(NH4)2MoS4 (Pnma): theory against experiment

Volume: lab: 13.54 Å³/atom (173 K, diffraction) | calculated: r²SCAN+rVV10 13.34 Å³/atom